Calculated properties

Calculations on Sc4AsP3 [Pm-3m] with GGA-PBEsol yield an aggregate shear-wave velocity V_S of 4.063 km s⁻¹ and a θ_D^el of 506.8 K.

With PET-OMAD-S (machine-learned potential), we obtain for PdPt5Ge3 [Amm2] a modulus of rigidity (Hill average) of 37.64 GPa, an E_VRH of 106.1 GPa, a frequency of the highest optical mode at Γ in the computed cell of 250.7 cm⁻¹ and an alloy formation enthalpy from the P-62m parent compounds Pd2Ge and Pt2Ge of 1.212 meV per atom.

Calculations on nickel metaphosphate [C2/c] with DFT-LDA yield a largest local spin magnetic moment μ_spin of 1.642 Bohr magnetons.

Calculations on a (010)-oriented surface of FeCoNi [Imm2] (7.0 Å thick film) with DFT-LDA yield a total magnetic moment per atom of 1.59 μB per atom.

Calculations on silver indium diselenide [P4/nmm] with GGA-PBEsol yield a volume of 21.9 A^3/atom. When AgInSe2 (I-42d) is measured, the volume is 27.00 Å³/atom (diffraction).

With GGA-PBEsol, we obtain for a (001)-oriented surface of B20 nickel monosilicide [P213] (11.2 Å thick film) a surface energy of 1.07 J/m².

Calculations on a F_{O} center (site 6 of 6) in MgZnO2 [P3m1] (1 out of 18) with SevenNet-l3i5 (machine-learned potential) yield a substitution energy E_sub of -0.12 eV.

With r²SCAN, we obtain for a Hg_{Ga} center in GaAlB2N4 [P3m1] (1 out of 4) (remark: doubtful) a calculated widest band gap in the vicinity of the Fermi level of 2.579 eV.